Relaxed structures from a DFT study of 2H-WSe2 (P63/mmc) with O on 2.08% of the Se sites (6.7×10²⁰ cm⁻³); bulk layered crystal, periodic array of neutral dopants, at the undoped r2SCAN+rVV10 lattice

They can include metastable forms, forms that only their symmetry keeps from distorting, and reference structures, such as a clean host or a free molecule. Many lattices were held, and may come from another functional.

A doped cell (1 O, 47 Se and 24 W atoms), relaxed in r2SCAN+rVV10 on the undoped crystal's lattice:
72
Lattice="-9.9001 -5.7158 0 -9.9001 5.7158 0 0 0 -13.1509" pbc="T T T"
Se -13.2 -1.909 -11.53
Se -9.9 -1.909 -11.53
Se -6.6 -1.909 -11.53
Se -18.15 0.949 -11.531
Se -14.85 0.948 -11.53
Se -11.55 0.949 -11.531
Se -8.25 0.948 -11.53
Se -4.95 0.949 -11.531
Se -1.65 0.953 -11.531
Se -13.204 3.804 -11.531
Se -9.896 3.804 -11.531
Se -6.6 3.807 -11.53
W -9.901 -3.815 -9.861
W -14.85 -0.957 -9.861
W -11.55 -0.956 -9.861
W -8.25 -0.957 -9.861
W -4.949 -0.957 -9.861
W -16.501 1.901 -9.862
W -13.2 1.901 -9.861
W -9.9 1.901 -9.861
W -6.599 1.901 -9.861
W -3.299 1.901 -9.861
W -11.55 4.758 -9.869
W -8.25 4.759 -9.861
Se -13.199 -1.91 -8.192
Se -9.9 -1.91 -8.192
Se -6.599 -1.909 -8.193
Se -18.151 0.948 -8.193
Se -14.85 0.95 -8.193
Se -11.55 0.95 -8.193
Se -8.25 0.949 -8.192
Se -4.949 0.948 -8.193
Se -1.65 0.941 -8.193
Se -13.195 3.809 -8.194
Se -9.905 3.809 -8.194
Se -6.601 3.807 -8.192
Se -6.607 -3.816 -4.965
Se -14.845 -0.95 -4.968
Se -8.245 -0.952 -4.967
Se -11.546 -0.939 -4.965
Se -6.586 1.9 -4.966
Se -9.943 -3.871 -4.942
Se -4.869 -0.96 -4.941
Se -3.25 1.846 -4.942
Se -13.166 1.978 -4.941
Se -9.926 1.977 -4.941
Se -8.323 4.755 -4.942
O -1.646 -0.95 -4.28
W -8.26 -4.769 -3.285
W -13.187 -1.909 -3.301
W -9.906 -1.91 -3.302
W -6.586 -1.909 -3.301
W -4.933 0.947 -3.285
W -14.846 0.965 -3.301
W -11.547 0.968 -3.285
W -8.246 0.964 -3.301
W -6.606 3.806 -3.302
W -3.2 -1.848 -3.232
W -1.646 0.843 -3.232
W -9.993 3.868 -3.233
Se -13.181 -3.809 -1.62
Se -9.912 -3.809 -1.62
Se -6.599 -3.81 -1.628
Se -14.847 -0.951 -1.639
Se -11.547 -0.95 -1.628
Se -8.247 -0.952 -1.639
Se -4.939 -0.964 -1.62
Se -13.205 1.92 -1.62
Se -9.888 1.919 -1.62
Se -6.595 1.906 -1.629
Se -8.254 4.75 -1.621
Se -1.647 -0.951 -1.436
